Within DFT-r2SCAN, MnCr2GeSe6 [R3] is found to have a cell volume per atom of 21.0 Å3/atom.
Within OFR2, VMn2Ge [P4/mmm] (-1.2% biaxial strain in the (100) plane) is found to have a cell volume per atom of 11.5 Å3/atom.
intermetallic Ti2ZnGa3 [Cmmm] (ε_[100] = -1.5%, uniaxial) was studied in HISS, where its cell volume per atom equals 15.0 Å3/atom.
Within DFT-PBEsol, intermetallic AgCuAl4 [C2/m] is found to have a cell volume per atom of 15.3 Å3/atom.
Ag2CaSiS4 [Pmn21] was studied in DFT-r2SCAN, where its cell volume per atom equals 23.1 Å3/atom.
Within MACE-MPA-0 (machine-learned potential), intermetallic Co2PtNi2Al5 [P4mm] (P4mm-ordered, unlike-pair fraction 9%) is found to have a cell volume per atom of 12.3 Å3/atom.
WMo3S4Te4 [P-6m2] was studied in SevenNet-0+D3(BJ) (machine-learned potential), where its cell volume per atom equals 20.8 Å3/atom.
Mn2PtPdNi2 [P4/mmm] was studied in DFT-r2SCAN, where its cell volume per atom equals 13.4 Å3/atom.
the beryllium thallium titanium telluride BeTl2TiTe4 [Fmm2] was studied in DFT-r2SCAN, where its cell volume per atom equals 30.9 Å3/atom.
Within DFT-r2SCAN, elpasolite Cs2NaYbCl6 (-1.2% equibiaxial strain in (001)) is found to have a cell volume per atom of 29.6 Å3/atom.
intermetallic HfTiNbGa [P4mm] was studied in DFT-HSE06, where its cell volume per atom equals 18.0 Å3/atom.
Within DFT-r2SCAN, the tantalum iridium germanide TaIrGe [P4/nmm] is found to have a cell volume per atom of 19.0 Å3/atom.
the bismuth sulfide Bi3S4 [R-3m] (-0.8% equibiaxial strain in (0001)) was studied in HSE06+D3(BJ), where its cell volume per atom equals 24.7 Å3/atom.
the lead tin zinc sulfide PbSn2ZnS4 [P2/m] was studied in DFT (LDA), where its cell volume per atom equals 21.9 Å3/atom.
Within EAM (force field), intermetallic CoNiAl2 [Fm-3m] is found to have a cell volume per atom of 13.2 Å3/atom.
Within DFT-r2SCAN, the sodium aluminum tungsten oxide NaAlW2O8 [P-3m1] is found to have a cell volume per atom of 13.9 Å3/atom.
intermetallic W2CoPt [Pmmm] was studied in DFT-PBEsol, where its cell volume per atom equals 14.0 Å3/atom.
InBi3STe5 [Cm] was studied in rVV10, where its cell volume per atom equals 34.9 Å3/atom.
η-AuSn4 [Ccce] (-1% equibiaxial strain in (001)) was studied in PET-MAD-S 1.6 (machine-learned potential), where its cell volume per atom equals 25.3 Å3/atom. In the lab, unstrained AuSn4 (Aea2) shows a volume of 24.84 Å³/atom (diffraction).
Within DFT-r2SCAN, the cobalt nickel tungsten phosphide CoNiW2P4 [P-3m1] (under an applied pressure of 4.5 GPa) is found to have a cell volume per atom of 13.0 Å3/atom.
the zirconium nickel oxide Zr3NiO [Cmcm] (-1% equibiaxial strain in (001)) was studied in DFT-PBEsol, where its cell volume per atom equals 15.4 Å3/atom.
Within DFT-PBEsol, intermetallic HfRhSn [Pnma] is found to have a cell volume per atom of 18.7 Å3/atom.
Within DFT-HSE06, NaBaTiBiO6 [F-43m] (+1% equibiaxial strain in (001)) is found to have a cell volume per atom of 13.3 Å3/atom.
Within DFT-HSE06, Ti3NiTe6 [R-3] is found to have a cell volume per atom of 23.7 Å3/atom.
alpha-O [C2/m] was studied in HSE06+D3, where its cell volume per atom equals 18.9 Å3/atom.
the zirconium chromium nitride Zr5CrN6 [C2/m] was studied in DFT-PBEsol (remark: not the ground state), where its cell volume per atom equals 11.3 Å3/atom.
the lutetium bromide LuBr3 [P63/m] was studied in rev-vdW-DF2, where its cell volume per atom equals 31.6 Å3/atom.
Within BEEF-vdW, HgZn4S2Te3 [R3m] (+0.5% equibiaxial strain in (0001)) is found to have a cell volume per atom of 27.8 Å3/atom.
TeAsI [P21/m] (+1.2% equibiaxial strain in (100)) was studied in r2SCAN+D3(BJ), where its cell volume per atom equals 33.3 Å3/atom.
the platinum palladium selenide Pt3PdSe8 [R-3m] was studied in BEEF-vdW, where its cell volume per atom equals 25.3 Å3/atom.
intermetallic BaSrIn2 [R3m] was studied in HSEsol, where its cell volume per atom equals 37.7 Å3/atom.
Cs4K2SbP [P-6m2] (+2% uniaxial strain along [0001]) was studied in DFT-HSE06, where its cell volume per atom equals 47.5 Å3/atom.